With MACE-MPA-0 (machine-learned potential), we obtain for cubic ordered Hf0.75Ti0.25O2 (Pm-3m, No. 221) an atomic volume of 10.5 Å3/atom.
Calculations on orthorhombic CrNb3N4 (Imm2, No. 44) (-0.5% (010) biaxial strain) with PBEsol yield a lattice parameter a of 2.875 angstrom, a b lattice parameter of 11.18 angstrom, a lattice parameter c of 4.950 angstrom, a ρ of 8.078 g/cm3, a ⟨dNN⟩ of 2.133 angstrom and a shortest Nb–neighbor distance in the first coordination shell of 2.136 angstrom.
Calculations on zinc-blende gallium arsenide (F-43m, No. 216) (uniaxial [110] strain of +1.6%) with bond-order (force field) (remark: without LO-TO splitting) yield a highest optical phonon frequency at Γ of 303 cm-1. When unstrained GaAs (F-43m) is measured, the highest zone-centre phonon is 269.1 cm⁻¹ (polycrystal, 295 K, micro-Raman).
With PBE+U, we obtain for monoclinic Mn2Cs6O7 (P21/c, No. 14) a lattice parameter a of 7.511 angstrom, a b lattice parameter of 9.827 angstrom, a lattice parameter c of 12.50 angstrom and an angle between the a and c axes of the conventional cell of 126.4 deg.
Calculations on monoclinic silicon carbide (SiC) (C2/m, No. 12) with PBEsol yield a calculated band-gap energy of 0.00 eV. Measurements on SiC (6H, P63mc) find a band gap of 2.9 eV (298 K).
Calculations on rock-salt mercury telluride (Fm-3m, No. 225) (initial structure: rock salt) with PET-OMat-S (machine-learned potential) yield a Hill-averaged shear modulus GH of 18.84 GPa, a polycrystalline Young's modulus (Hill) of 50.38 GPa, a ΔE relative to P3221 of 117.7 meV/atom, a Poisson's ratio from the Hill-averaged bulk and shear moduli of 0.337, a vL (polycrystal) of 2.859 km/s and a transverse elastic wave velocity in the polycrystal of 1.418 km/s. In the lab, HgTe (F-43m) shows a shear modulus of 14.7 GPa, a Young's modulus of 39.4 GPa (290 K, Hill average from single-crystal stiffnesses), a Poisson's ratio of 0.344 (isotropic average of measured elastic constants) and a longitudinal speed of sound of 2.76 km/s (298 K).
With PET-OMat-S (machine-learned potential), we obtain for cubic AlFe3H (Pm-3m, No. 221) an atomic volume of 10.0 Å3/atom.
With LDA, we obtain for In4Al2B2Sb3As5 (Pm) an energy per atom referenced to the Amm2 atomic arrangement of 10.89 meV/atom.
With LAK, we obtain for orthorhombic Pb8HgAu (C222, No. 21) (+3% (010) biaxial strain) (remark: doubtful: it includes the strain energy of another functional's geometry) a total energy per atom referenced to zero strain of -9.507 meV/atom.
With PBEsol, we obtain for AuCu3-type Sn3Th (-3% (001) biaxial strain) (remark: without LO-TO splitting) a highest optical phonon frequency at Γ of 154 cm-1.
With PET-OMat-S (machine-learned potential), we obtain for HfCrC (P3m1) an atomic volume of 13.0 Å3/atom.
With PBE0@PBE, we obtain for cubic BiLiCs2Br6 (Fm-3m, No. 225) (uniaxial [111] strain of -0.5%) a calculated band-gap energy of 4.37 eV.
Calculations on orthorhombic Ti3Ba4O10 (Cmce, No. 64) (uniaxial [010] strain of -0.75%) with rigid-ion Morse (force field) (remark: doubtful) yield a total energy per atom referenced to zero strain of 0.492 meV/atom and a σ (uniaxial, tension positive) of -1.556 GPa.
With PET-OMAD-S (machine-learned potential), we obtain for trigonal NbTi2CN2 (P3m1, No. 156) a bulk modulus B of 264 GPa.
Calculations on monoclinic Cd4SSe2Te (Pm, No. 6) (-1% (001) biaxial strain) with r²SCAN yield an electron effective mass of 0.11 m_e.
With r²SCAN, we obtain for rock-salt YN (Fm-3m) an atomic volume of 14.6 Å3/atom. Experiment gives YN (Fm-3m) a volume of 14.65 Å³/atom (diffraction).
With rSCAN, we obtain for orthorhombic ordered Hf0.5Zr0.5N (Fdd2, No. 43) an electronic density of states near the Fermi level (within about 0.4 eV) of 0.239 states/eV per atom.
With PBEsol, we obtain for monoclinic GeSi2N4 (Pm, No. 6) (-3% (100) biaxial strain) an electron effective mass of 0.44 m_e.
With PBEsol, we obtain for hexagonal ordered Ta0.8Nb0.2C (P-6m2, No. 187) a stiffness matrix element C33 of 766.1 GPa, a stiffness matrix element C44 of 78.88 GPa, a Poisson's ratio from the Hill-averaged bulk and shear moduli of 0.304, a vL (polycrystal) of 6.168 km/s, a transverse elastic wave velocity in the polycrystal of 3.275 km/s and a θD^el of 485.2 K.
With HSE06@PBE, we obtain for monoclinic ordered Ge0.2Si0.8 (C2/m, No. 12) (uniaxial [010] strain of +3%) a calculated direct band gap of 1.408 eV.
With LDA, we obtain for CsCl-type VMn a ρ of 7.908 g/cm3, a ⟨dNN⟩ of 2.435 angstrom, a lattice parameter a of 2.812 angstrom and an average distance from the V site to its 8 nearest neighbors of 2.435 angstrom. When VMn (Pm-3m) is measured, a = 2.904 Å (powder, X-ray Debye-Scherrer).
Calculations on tetragonal GaInHgTe4 (I-4, No. 82) (+2.25% (001) biaxial strain) with PET-OMAD-S (machine-learned potential) yield a total energy per atom referenced to zero strain of 2.637 meV/atom and a mean in-plane stress σ∥ (positive = tensile) of 0.539 GPa.
With r²SCAN, we obtain for tetragonal Ru2ScNaO6 (I-42m, No. 121) an electronic density of states near the Fermi level (within about 0.2 eV) of 0.536 states/eV per atom.
Calculations on rhombohedral Ga4NPAs2 (R3m, No. 160) with r2SCAN+D4 (remark: doubtful: it includes the strain energy of another functional's geometry) yield a ΔEf of -0.29 eV/atom.